Simulation summary

Crystal; Symmetry; System; Functional; Remark; Result; measured
RbCaCl3 (rubidium calcium chloride); Pnma; -; r²SCAN+rVV10; -; "mass per unit volume 2.62 g cm⁻³; decomposition energy (negative if stable) -28 meV atom⁻¹; E_coh per atom 4.03 eV/atom"; -
Ni19FeO20 (nickel iron oxide); C2/c; neutral missing nickel atom, in the nickel-rich limit; r²SCAN+U; -; E_f 0.55 eV; -
Ti2RuO6; Cmmm; -; DFT (r2SCAN); -; cell volume per atom 10.5 Å³/atom; -
Ti-Ta-W-Re compound TiTa2W3Re4; R-3m; -; DFT (r2SCAN); -; net spin moment 0.00 μB per atom; -
Tl2TiO3 (thallium titanium oxide); Pnma; -; r²SCAN+rVV10; -; bulk modulus K 34 GPa; -
LiS3SiV; P-31m; -; r²SCAN+rVV10; -; cell volume per atom 17.2 Å³/atom; -
Y3Ni8Ge8 (yttrium nickel germanide); I4/mmm; (118) face, spin polarization neglected; DFT (r2SCAN); -; specific surface energy 1.24 J/m2; -
Mn5Si2 (manganese silicide); P41212; (110) face; RPBE; -; DFT (RPBE) adsorption energy for N* -0.99 eV; -
Ba-Mg-Cu compound BaMgCu; P4/nmm; -; DFT (r2SCAN); -; E_f -0.01 eV/atom; -
GdO48SbSn22; Cmm2; -; DFT (r2SCAN); -; bulk modulus K 203 GPa; -
F4O20SbSr8Ta3Zn4; P1; -; r²SCAN+rVV10; -; cell volume per atom 12.7 Å³/atom; -
Hf2Ta4C5 (hafnium tantalum carbide); C2/m; -; DFT (r2SCAN); -; net spin moment 0.00 μB per atom; -
Lu2(CN2)3; C2/m; -; DFT (r2SCAN); -; cell volume per atom 14.8 Å³/atom; Lu2(CN2)3 (R32): volume = 15.16 Å³/atom (293 K, diffraction)
C4KO4Ti6; P21/m; -; DFT (r2SCAN); -; net spin moment 0.00 μB per atom; -
TiNb2C2; C2/c; -; DFT (r2SCAN); -; net spin moment 0.00 μB per atom; -
Ca-Au-Tl compound Ca5Au2Tl4; Pbam; (110) face; DFT (r2SCAN); -; specific surface energy 0.77 J/m2; -
Mn-Rh-Au compound Mn2RhAu; P4/nmm; -; DFT (r2SCAN); -; E_f -0.37 eV/atom; -
CuBe3AlO5; R3m; -; DFT (r2SCAN); -; "computed derivative of the energy gap with respect to ln V 1.61 eV; pressure coefficient of the energy gap (dE_g/dp) -7.7 meV per GPa; computed derivative of the smallest direct bandgap with respect to ln V 1.61 eV"; -
As3BiO6; P21; germanium-on-arsenic substitution; the study of a defect (r²SCAN+rVV10, against HSE06's band edges); -; dopant E_form (mid-gap Fermi level) 1.13 eV; -
Y3Bi13O24 (yttrium bismuth oxide); R3; element: O, temperature: 1200, vacancies: 2; PET-MAD corrected by r²SCAN, by classical dynamics; -; "log10 of the O tracer diffusion coefficient (or its upper bound) at 1200 K with 2% O vacancies, from MD with a DFT-corrected potential -5.28 cm²/s; log O-ion conductivity (or upper bound) at 1200 K with 2% O vacancies 0.12 log₁₀ of S/cm; O diffusion activation energy Ea (2% of O sites vacant, MD with a DFT-corrected MLIP) 0.52 eV"; -
Y4O (yttrium oxide); P-3m1; -; DFT (r2SCAN); the magnetic order is undecided; net spin moment 0.11 μB per atom; -
BaGe3 (barium germanide); P63/mmc; -; r²SCAN+rVV10; -; "mass per unit volume 5.78 g cm⁻³; decomposition energy (negative if stable) 65 meV atom⁻¹; E_coh per atom 4.02 eV/atom; DOS(EF) 0.33 per eV per atom"; -
Zr3Tl2N2; P-3m1; -; DFT (r2SCAN); -; "mass per unit volume 9.67 g cm⁻³; E_coh per atom 5.52 eV/atom; DOS(EF) 0.516 per eV per atom"; -
AgGa15As15I; Cm; no spin; r²SCANh; -; E_f -0.40 eV/atom; -
Cu5NO5 (01-2) surface; P-1; -; r²SCAN+U+rVV10; perhaps lowered by a distortion; specific surface energy 1.17 J/m2; -
NaHfW3Si8N16; P-6m2; -; DFT (r2SCAN); -; bulk modulus K 104 GPa; -
Al3B6KO18Sr4; R-3; -; DFT (r2SCAN); -; "mass per unit volume 3.85 g cm⁻³; decomposition energy (negative if stable) 84 meV atom⁻¹; E_coh per atom 6.27 eV/atom"; -
LiGaSn2O6 (lithium gallium tin oxide); Pnn2; -; r²SCAN+rVV10; -; "G-modulus 85 GPa; elastic modulus 218 GPa"; -
TiSi2N4; R-3m; -; DFT (r2SCAN); -; "mass per unit volume 3.63 g cm⁻³; decomposition energy (negative if stable) 127 meV atom⁻¹; E_coh per atom 6.04 eV/atom"; -
BaCaGeO4; Pnma; -; r²SCAN+rVV10; -; cell volume per atom 16.9 Å³/atom; -
Sn2(CN2)3; R-3c; -; DFT (r2SCAN); -; E_f 0.28 eV/atom; -
Ca2Co2MgNa2Si2; I4mm; -; r²SCAN+rVV10; -; net spin moment 0.00 μB per atom; -